DFT results

Compound; Space group; Case; Theory; Remark; Result; experiment
NdPtIn; P-62m; -; SOGGA; -; "near-Fermi-level density of states (DOS, window half-width ≈ 0.2 eV) 2.139 states/eV per atom; spin polarization near EF 68.35 %; largest single-site spin moment (m_max) 3.056 μ_B"; -
trigonal Pb5CdS6; P-3m1; (10-10) surface plane, 3.6 Å thick film; HSE06 hybrid DFT; -; surface energy σ 0.38 J m-2; -
monoclinic In3Ga4AlSb8; Pm; -; HSE06 hybrid DFT; -; "calculated largest energy gap near the Fermi level 0.461 eV; calculated E_gap (HOMO-LUMO) 0.461 eV"; -
GdAuSn; P63mc; (10-10) surface, 12.1 Å film; HISS; -; calculated band gap 0.00 eV; -
tetragonal Nb3In; P4/mmm; (110) surface plane, 4.8 Å thick film; GGA-PBEsol; -; calculated band gap 0.00 eV; bulk Nb3In (Pm-3n): band gap = 0 eV (a metal, no gap)
monoclinic Mg2Zn8Se2TeS7; Pm; -; SevenNet-l3i5 (machine-learned potential); -; "GH 22.22 GPa; VRH Young's modulus 59.38 GPa; largest normal-mode wavenumber at the simulation cell's Brillouin-zone center 358.0 1/cm; mixing energy relative to MgZn4SeTe4 and MgZn4SeS4 in the R3m structure 13.36 meV per atom; ν_VRH 0.336; aggregate compressional wave velocity VP 4.737 km s⁻¹"; -
double perovskite Sr2LuNbO6; -; neutral lutetium monovacancy (V_Lu), 40-atom cell, chemical potentials of the pure elements; GGA-PBEsol; -; defect formation enthalpy ΔHf 13.28 eV; -
Mg2C3; Pnnm; (001) surface, 3.7 Å film; r2SCAN meta-GGA; -; calculated band gap 1.87 eV; -
BaPtZnIn; R3m; -; GGA-PBEsol; -; "elastic modulus C13 36.13 GPa; elastic modulus C33 64.29 GPa; elastic modulus C44 13.31 GPa; ν_VRH 0.354; aggregate compressional wave velocity VP 3.114 km s⁻¹; transverse sound velocity vt of the polycrystalline aggregate 1.480 km s⁻¹"; -
VMo; Fd-3m; neutral Mo vacancy, 32-atom cell, V-rich; GGA-PBEsol; -; defect formation enthalpy ΔHf 3.64 eV; -
Cs2Te3; Immm; (100) surface, 8.8 Å film; HSE06 hybrid DFT; -; conduction band minimum below the vacuum level 2.50 eV; -
Zr2AuAl2; P4/mbm; (100) surface, 9.8 Å film; HSE06 hybrid DFT; -; work function φ 3.81 eV; -
tetragonal Sc4ZrNi5; P4/mmm; (110) surface plane, 4.4 Å thick film; r2SCAN meta-GGA; -; work function φ 3.30 eV; -
monoclinic SnTaNbO6; Cm; -; DFT-LDA; doubtful; harmonic mean of the directional hole effective masses 2.587 mₑ; -
AgCuGa2TeSe3; P1; -; r2SCAN meta-GGA; -; bulk modulus 59 GPa; -
monoclinic Zn3Al2Si3N8; Pm; -; r2SCAN meta-GGA; -; "unit-cell edge length a 5.443 angstrom; b-axis length 3.062 angstrom; c-axis lattice parameter 10.20 angstrom"; -
monoclinic FeCoP4; P2/m; antimony replacing phosphorus (Sb_P) (next to 2 Co, 1 Fe and 1 P), substituted fraction x = 1/16; r²SCAN+rVV10; -; "near-Fermi-level density of states (DOS, window half-width ≈ 0.4 eV) 0.143 states/eV per atom; spin polarization near EF 30.09 %; total spin moment ms of the cell 2 μ_B; largest single-site spin moment (m_max) 0.866 μ_B"; -
rhombohedral Sr4N2BrI; R-3m; neutral native strontium interstitial (Sr_i), 32-atom cell, chemical potentials of the pure elements; BEEF-vdW; doubtful: it includes the strain energy of another functional's geometry; defect formation enthalpy ΔHf 5.45 eV; -
monoclinic LSO (Lu2SiO5); P21/c; -; HSE06 hybrid DFT; -; "calculated largest energy gap near the Fermi level 6.282 eV; calculated E_gap (HOMO-LUMO) 6.282 eV"; Lu2SiO5 (C2/c): optical gap = 6.6 eV (8 K)
Sc4Si3; I-43d; C substituting for Si, 1 in 12; r2SCAN meta-GGA; -; substitutional energy 1.46 eV; -
HfW2TiSi4; Pm; -; GGA-PBEsol; -; near-Fermi-level density of states (DOS, window half-width ≈ 0.4 eV) 0.452 states/eV per atom; -
ZrTi3Pd12; P4/mmm; neutral Pd vacancy (site 4 of 5), 32-atom cell; r2SCAN meta-GGA; doubtful: the average over energy may be far from the value at the Fermi level itself, and can even change the other way; near-Fermi-level density of states (DOS, window half-width ≈ 0.4 eV) 0.768 states/eV per atom; -
tetragonal NiCu2Al; I-4m2; -; DFT-LDA; -; frequency of the lowest Γ-point optical mode (negative values denote imaginary frequencies) 180.5 1/cm; -
monoclinic Hg2Zn3Se4Te; Cm; -; GGA-PBEsol; -; calculated band gap 0.00 eV; -
Ag4TeSe5; I4/m; -; HSE06 hybrid DFT; -; near-Fermi-level density of states (DOS, window half-width ≈ 0.4 eV) 0.422 states/eV per atom; -
hexagonal VCu2; P6/mmm; -; r²SCAN+rVV10; -; "near-Fermi-level density of states (DOS, window half-width ≈ 0.2 eV) 0.362 states/eV per atom; ⟨vF⟩ 3.968 10⁵ m/s"; -
orthorhombic NbMoSSe3; Pmm2; tellurium replacing sulfur (Te_S), substituted fraction x = 1/4; HISS; -; near-Fermi-level density of states (DOS, window half-width ≈ 0.4 eV) 0.246 states/eV per atom; -
rhombohedral Pb2Sn2S3Se; R-3m; (10-10) surface plane, 3.6 Å thick film; GGA-PBEsol; -; surface energy σ 0.45 J m-2; -
rhombohedral Zr2VSe6; R-3; -; PBEsol+DMFT; -; "largest paramagnetic-state d-shell local moment at long times 1.276 μ_B; max. d-shell μ_inst 2.060 μ_B; m*/m_band 2.085"; -
trigonal Be3Zn3SeTe5; P3m1; -; HSE06 hybrid DFT; -; "calculated largest energy gap near the Fermi level 1.936 eV; calculated E_gap (HOMO-LUMO) 1.936 eV"; -
trigonal FrRb2Br3; P-3m1; (10-10) surface plane, 4.3 Å thick film; HSE06 hybrid DFT; -; calculated lowest direct bandgap 4.204 eV; -
tetragonal Y2O2BrI; P4mm; two-dimensional structure, N = 2 layers; HSE06+D3; doubtful; conduction band minimum below the vacuum level 2.31 eV; -